Simulation summary

intermetallic BaMg (space group Pmma) | vdW-DF3-opt2 | density of states within about 0.4 eV of the Fermi level: 0.999 states/eV per atom
intermetallic LiMgPdSn (space group F-43m) | PET-OMAD-S (machine-learned potential) | volume: 16.6 Å³ per atom [measured: volume = 16.54 Å³/atom (diffraction)]
FrCsAt2 (space group P4/mmm) | PET-MAD-S 1.6 (machine-learned potential) | energy of mixing from FrAt and CsAt in the Pm-3m structure: -12.29 meV/atom
Al2GaInAs2Sb2 (space group P2) | DFT-PBEsol (remark: doubtful: the gap is so narrow that the bands may be inverted) | hole mass (harmonic mean over directions): 0.083 m_e
indium tin bismuth antimonide (In4Sn4Bi3Sb) (space group P-43m) | DFT-r2SCAN | highest zone-centre vibration of the computed cell: 98.51 cm⁻¹
Ti2GaSn (space group I-4m2) | optPBE-vdW | lowest optical phonon at the zone centre (negative if imaginary): 121.1 cm⁻¹
intermetallic HfTiAg (space group P4/nmm) | mBEEF | energy of formation: -0.07 eV per atom
SiTeS (space group Ima2) | optPBE-vdW | energy of formation: -0.35 eV per atom
zinc gold fluoride (ZnAu2F8) (space group C2/m) | r²SCAN+rVV10 (remark: without LO-TO splitting) | top optical phonon: 609 cm⁻¹
ordered Sc2Se1.75S1.25 (space group C2) | DFT-HSE06 (remark: doubtful: it includes the strain energy of another functional's geometry) | energy of mixing from Sc2S3 and Sc2Se3 in the Fddd structure: 7.947 meV/atom
GaB2N2P (space group I-4m2), 9 GPa | DFT-r2SCAN | lowest optical phonon at the zone centre (negative if imaginary): 210.6 cm⁻¹ | mean lattice thermal conductivity at 300 K: 64.12 W/(m K) | lattice thermal conductivity across the c axis at 300 K: 75.25 W/(m K) | mean lattice thermal conductivity at 300 K with a single isotope of each element: 69.06 W/(m K)
hafnium scandium gallium antimonide (HfSc3Ga4Sb4) (space group I4mm) | DFT (LDA) | density of states within about 0.4 eV of the Fermi level: 0.457 states/eV per atom
Pd2CuSn4 (space group R-3m), -1.6% biaxial strain in the (10-10) plane | DFT-PBEsol | volume: 20.2 Å³ per atom
ZrNiGe2 (space group P4/nmm) | r²SCAN+rVV10 | energy of formation: -0.62 eV per atom
InLiRbCsH6 (space group P3m1), biaxially strained by +1.6% in the (0001) plane | GLLB-SC | theoretical band gap: 3.96 eV
EuGe2-type barium disilicide | MS2 | density of states within about 0.2 eV of the Fermi level: 0.254 states/eV per atom | mean Fermi velocity: 5.728 10⁵ m/s